Computed values

We ran HSE06 on SnSi4O9 (C2) and found that its ΔH_f is -2.6 eV/atom.
We ran LAK on tetragonal Pt8CuMn (No. 83) (remark: not the ground state; doubtful: it includes the strain energy of another functional's geometry) and found that its ΔH_f is -0.2 eV/atom.
When CaO (F-43m) is calculated with AFQMC, the cohesive energy is 5.224 eV/atom. When CaO (Fm-3m) is measured, the cohesive energy is 1062.5 kJ/mol (298 K, standard enthalpy of atomisation).
We ran OFR2 on tetragonal Rh4RuFeTi6 (No. 139) and found that its average DOS within approximately ±0.4 eV of the Fermi level is 0.909 states/eV per atom.
When tetragonal In5AgLa (No. 123) is calculated with HSE06, the B_0 is 53 GPa.
When fergusonite lanthanum niobate (No. 15) is calculated with PBEsol (remark: without LO-TO splitting), the highest-frequency Γ mode without LO–TO splitting is 782 cm-1. As measured, it has a highest zone-centre phonon of 803 cm⁻¹ (at room temperature, by Raman spectroscopy, on a polycrystal).
We ran HSE12 on TiTa2C3 (C2/m) and found that its average volume per atom is 11 Å3/atom.
We ran HISS on rhombohedral TlRb2NaCl6 (No. 148) (remark: without LO-TO splitting) and found that its highest-frequency Γ mode without LO–TO splitting is 282 cm-1.